- Mn5Fe2Ni3 (P4/mmm): SevenNet-l3i5 (machine-learned potential) atomic volume 11.5 Å³/atom
- Al2 Cu1 Ti1 (11-20) (No. 166), t_film = 7.1 Å: r²SCAN+D3(BJ) vacuum work function 3.96 eV
- Bi1 F1 Se2 Sr1 (No. 129): rVV10 CBM effective mass 0.15 m₀
- MgFeCr3AlO8 (R3m), neutral Cr vacancy, 28-atom cell, from the pure elements: TM (remark: not the ground state; doubtful: it includes the strain energy of another functional's geometry) formation energy E_f 3.97 eV
- diamond cubic Si (Fd-3m), Te substituting for Si, 1 in 54: r²SCAN a 5.462 angstrom, ⟨d⟩ from the doped site to its 4 NNs 2.642 angstrom, relative change in volume per atom 0.884 %
- Cd3 Mg1 S6 Zn2, (10-10)-cut slab, thickness ≈ 12 Å, indexed as {11-20} in the underlying hexagonal cell, Te substituted for the outermost S: HSE calculated direct gap E_g,dir 3.165 eV
- Ni3 Pt5 (No. 123), Cu_Ni (site 2 of 2), 16.7% Cu doping: GGA-PBEsol DOS near E_F (about ±0.4 eV) 1.380 states/eV per atom, spin polarization ratio near the Fermi energy -27.16 %, net spin magnetisation per cell 6.478 μ_B, highest spin moment of any atom 0.793 μ_B
- Al2 Pt8 Rh1 (001) (No. 12), t_film = 17.7 Å: WC vacuum work function 4.83 eV
- Mo4 Ta1 W4, (100)-cut slab, thickness t ≈ 10 Å (ordered-cell indices): GGA-PBEsol DOS near E_F (about ±0.2 eV) 0.870 states/eV per atom
- MgIrGe (P4/nmm): SCAN+rVV10 (remark: doubtful: it includes the strain energy of another functional's geometry) ΔE_f -0.53 eV per atom
- Pd7CuAs2 (I4/mmm), (100) surface, 7.9 Å film: optB88-vdW vacuum work function 4.71 eV
- RuCoCu, (10-10) film, about 9 Å thick: HISS net spin moment 1.17 μB/atom
- Al1 Cu1 Fe1 Ti1 (No. 216): GGA-PBEsol DOS near E_F (about ±0.4 eV) 0.807 states/eV per atom
- Se2 Zr3 (No. 139): PET-MAD-S 1.6 (machine-learned potential) elastic tensor component C44 29.79 GPa, Poisson's ratio ν_H in the Hill approximation 0.262, longitudinal acoustic velocity (polycrystalline average) 4.488 km s⁻¹, polycrystalline transverse sound velocity 2.550 km s⁻¹, Debye characteristic temperature from elastic data 300.7 K
- Mg2Al3InTe8 (Pm): PET-OMAD-S (machine-learned potential) polycrystalline transverse sound velocity 1.686 km s⁻¹, Debye characteristic temperature from elastic data 176.0 K
- Mg5 Pt1 Rh4 (110) (No. 123), t_film = 4.4 Å: HSE vacuum work function 3.77 eV
- Al5 Rh2 (No. 194): vdW-DF2 DOS near E_F (about ±0.4 eV) 0.181 states/eV per atom
- Al3 As1 B2 P4 (010) (No. 8), t_film = 3.6 Å: HISS+SOC E_vac − E_CBM 3.62 eV
- Ba1 O6 Os1 Pb1 (No. 149), neutral Ba_i, supercell size: 27 atoms: GGA-PBEsol calculated largest energy gap near the Fermi level 0.360 eV, calculated E_LUMO − E_HOMO 0.000 eV
- MgRh3In2 (P-3m1), (10-10) surface, 7.7 Å film: r²SCAN (remark: doubtful: the k-mesh, or the interpolation on it, may be too coarse) vacuum work function 4.35 eV
- lithium triniobate (No. 11): MS-PBEl calculated largest energy gap near the Fermi level 2.949 eV, calculated E_LUMO − E_HOMO 2.949 eV [experimental value: LiNb3O8 (P21/c): band gap 3.89 eV (powder, optical absorption edge)]
- chalcopyrite silver aluminum telluride, Ga_Ag, 1 out of 8: GGA-PBEsol substitution energy 1.09 eV
- Ge7Si4C (Cm), neutral Ge-on-Si antisite (site 4 of 4), 36-atom cell, from the pure elements: r²SCAN+SOC (remark: doubtful: it includes the strain energy of another functional's geometry) formation energy E_f 0.00 eV
- Au2 Cu1 Ni1 Sn2 (No. 71): r²SCAN DOS near E_F (about ±0.2 eV) 0.409 states/eV per atom